{"formula": "Mg₂STe", "sg": "P3m1, #156", "xc": "PET-OMAD-S (machine-learned potential)", "average lattice thermal conductivity at room temperature [W/m-K]": 7.905, "phonon thermal conductivity perpendicular to the c-axis at room temperature [W/m-K]": 8.631, "c-axis κ_lat at room temperature [W/m-K]": 6.452, "average lattice thermal conductivity of the isotopically pure crystal at room temperature [W/m-K]": 8.190}
{"formula": "BaMg₂As₂", "sg": "Fddd, #70", "xc": "PET-OMAD-S (machine-learned potential)", "average lattice thermal conductivity at room temperature [W/m-K]": 0.933, "average lattice thermal conductivity of the isotopically pure crystal at room temperature [W/m-K]": 0.940}
{"formula": "GaAlAs₂", "sg": "P3m1, #156", "case": "biaxial ε_∥ = +0.5%, (0001) plane", "xc": "PET-MAD-S 1.6 (machine-learned potential)", "average lattice thermal conductivity at room temperature [W/m-K]": 41.43, "phonon thermal conductivity perpendicular to the c-axis at room temperature [W/m-K]": 44.43, "c-axis κ_lat at room temperature [W/m-K]": 35.44, "average lattice thermal conductivity of the isotopically pure crystal at room temperature [W/m-K]": 42.29, "lab value": "unstrained Al0.5Ga0.5As (alloy, F-43m): thermal conductivity = 11 W/(m K) (alloy)"}
{"formula": "LiCuO", "sg": "I4/mmm", "xc": "PET-OMAD-S (machine-learned potential)", "average lattice thermal conductivity at room temperature [W/m-K]": 6.032, "phonon thermal conductivity perpendicular to the c-axis at room temperature [W/m-K]": 6.575, "c-axis κ_lat at room temperature [W/m-K]": 4.948, "average lattice thermal conductivity of the isotopically pure crystal at room temperature [W/m-K]": 6.100}
{"formula": "Mg2PbS3", "sg": "P-3m1", "case": "-1% biaxial strain in the (0001) plane", "xc": "PET-OMAD-S (machine-learned potential)", "average lattice thermal conductivity at room temperature [W/m-K]": 2.562, "phonon thermal conductivity perpendicular to the c-axis at room temperature [W/m-K]": 2.786, "c-axis κ_lat at room temperature [W/m-K]": 2.113, "average lattice thermal conductivity of the isotopically pure crystal at room temperature [W/m-K]": 2.580}
{"formula": "BTaO4", "sg": "I41/amd", "xc": "PET-MAD-S 1.6 (machine-learned potential)", "average lattice thermal conductivity at room temperature [W/m-K]": 41.17, "phonon thermal conductivity perpendicular to the c-axis at room temperature [W/m-K]": 37.62, "c-axis κ_lat at room temperature [W/m-K]": 48.29, "average lattice thermal conductivity of the isotopically pure crystal at room temperature [W/m-K]": 41.33}
{"formula": "wurtzite BeSe", "xc": "PBEsol", "average lattice thermal conductivity at room temperature [W/m-K]": 88.35, "phonon thermal conductivity perpendicular to the c-axis at room temperature [W/m-K]": 89.55, "c-axis κ_lat at room temperature [W/m-K]": 85.94, "average lattice thermal conductivity of the isotopically pure crystal at room temperature [W/m-K]": 205.9}
{"formula": "SnGeSi₂O₈", "sg": "Immm, #71", "xc": "r2SCAN", "remark": "doubtful", "average lattice thermal conductivity at room temperature [W/m-K]": 23.29, "average lattice thermal conductivity of the isotopically pure crystal at room temperature [W/m-K]": 24.13}
{"formula": "TiSn3O8", "sg": "C222", "xc": "r2SCAN", "average lattice thermal conductivity at room temperature [W/m-K]": 15.57, "average lattice thermal conductivity of the isotopically pure crystal at room temperature [W/m-K]": 15.82}
{"formula": "Zn₂SO", "sg": "P4̄m2, #115", "xc": "PET-OMAD-S (machine-learned potential)", "average lattice thermal conductivity at room temperature [W/m-K]": 19.24, "phonon thermal conductivity perpendicular to the c-axis at room temperature [W/m-K]": 21.49, "c-axis κ_lat at room temperature [W/m-K]": 14.75, "average lattice thermal conductivity of the isotopically pure crystal at room temperature [W/m-K]": 20.12}
{"formula": "Sr5CaO6", "sg": "C2/m", "xc": "r2SCAN", "remark": "doubtful: two programs disagree under PBEsol", "average lattice thermal conductivity at room temperature [W/m-K]": 6.768, "average lattice thermal conductivity of the isotopically pure crystal at room temperature [W/m-K]": 6.782}
{"formula": "kesterite Cu₂ZnSnSe₄", "case": "at 6 GPa", "xc": "PET-OMAD-S (machine-learned potential)", "average lattice thermal conductivity at room temperature [W/m-K]": 4.477, "phonon thermal conductivity perpendicular to the c-axis at room temperature [W/m-K]": 4.458, "c-axis κ_lat at room temperature [W/m-K]": 4.515, "average lattice thermal conductivity of the isotopically pure crystal at room temperature [W/m-K]": 4.540, "lab value": "Cu2ZnSnSe4 (I-4): thermal conductivity = 3.75 W/(m K) (at slightly above 300 K, on a pressed powder); Cu2ZnSnSe4 (I-4) at ambient pressure: thermal conductivity = 3.2 W/(m K), thermal conductivity = 3.3 W/(m K) (300 K)"}
{"formula": "BaMg2N2", "sg": "P-3m1", "case": "at 9 GPa", "xc": "PET-OMat-S+D3(BJ) (machine-learned potential)", "average lattice thermal conductivity at room temperature [W/m-K]": 8.905, "phonon thermal conductivity perpendicular to the c-axis at room temperature [W/m-K]": 10.34, "c-axis κ_lat at room temperature [W/m-K]": 6.029, "average lattice thermal conductivity of the isotopically pure crystal at room temperature [W/m-K]": 9.086}
{"formula": "ZnCd₃Te₄", "sg": "P4̄3m, #215", "xc": "PBEsol", "average lattice thermal conductivity at room temperature [W/m-K]": 5.164, "average lattice thermal conductivity of the isotopically pure crystal at room temperature [W/m-K]": 5.246}
{"formula": "Mg₂SeTe", "sg": "R3̄m, #166", "xc": "r2SCAN", "remark": "doubtful", "average lattice thermal conductivity at room temperature [W/m-K]": 2.588, "phonon thermal conductivity perpendicular to the c-axis at room temperature [W/m-K]": 2.490, "c-axis κ_lat at room temperature [W/m-K]": 2.784, "average lattice thermal conductivity of the isotopically pure crystal at room temperature [W/m-K]": 2.619}
{"formula": "MgZn₃O₄", "sg": "Pmmm, #47", "xc": "r2SCAN", "average lattice thermal conductivity at room temperature [W/m-K]": 11.32, "average lattice thermal conductivity of the isotopically pure crystal at room temperature [W/m-K]": 11.46}